First-principles data

Crystal & Symmetry & System & Method & Calculated energy gap [eV] & expt. \\
\hline
InGaAsBi & R3m & - & HSE06+D4 & 0.00 & - \\
Ge$_2$TiSiN$_4$O$_2$ & P1, #1 & - & HSEsol & 4.17 & - \\
ZrTiSe4 & P2/m & sheet, 1 layer & DFT-r2SCAN & 0.00 & - \\
Bi$_2$Sb$_2$SeTe$_5$ & Pm, #6 & 2D sheet, 2 monolayers & rVV10 & 0.40 & - \\
NbP2 & C2/m & (100) surface, 7.7 Å film & DFT-PBEsol & 0.00 & - \\
beta-copper(I) tetraiodomercurate(II) & - & (101)-oriented surface, 10.8-Å-thick slab & DFT-PBEsol & 1.02 & Cu2HgI4 (I-42m): band gap 1.96 eV (film, optical measurement) \\
antimony trisulfide & R$\bar{3}$m, #166 & 2D sheet, 3 monolayers & DFT (LDA) & 0.30 & bulk Sb2S3 (orthorhombic, Pnma): band gap 1.72 eV (298 K, direct) \\
MgO & Fm-3m & (001) surface, 4.2 Å film & DFT (LDA) & 3.48 & bulk MgO (Fm-3m): band gap 7.7 eV (direct, optical) \\
thiospinel nickel cobalt sulfide & - & - & DFT (LDA) & 0.00 & band gap 0 eV (spinel, metallic, no gap) \\
zirconia & - & (100)-oriented film, around 9 Å in thickness & DFT (LDA) & 2.85 & - \\
Sr2CoH6 & Fm-3m & (111) surface, 12.9 Å film & DFT-PBEsol & 0.00 & - \\
In3Al2P3As2 & Cm & (010) surface, 6.1 Å film & HSE06@PBE & 1.12 & - \\